Calculated properties

Crystal; Symmetry; Case; Theory; Result; experiment
MnNi3Pd; I4mm; -; DFT-PBEsol; "density of states within about 0.2 eV of the Fermi level 1.412 states/eV per atom; spin polarisation near the Fermi level -6.60 %; largest spin moment on one atom 2.935 μB"; -
C5H11NO2; P21/c; at 2 GPa; r²SCAN+D3(BJ); lowest optical phonon at the zone centre (negative if imaginary) 47.13 cm⁻¹; -
Hg2PbZn3S6; P1, #1; constrained to the Zn3CdHg2S6 lattice; DFT-PBEsol; bulk modulus 77 GPa; -
NbYBa2O6; Fm-3m, #225; (001) biaxial strain, ε = +1.6%; HSE06@PBE; computed band gap 4.8 eV; unstrained NbYBa2O6 (Fm-3m): band gap = 3.8 eV (powder, diffuse reflectance)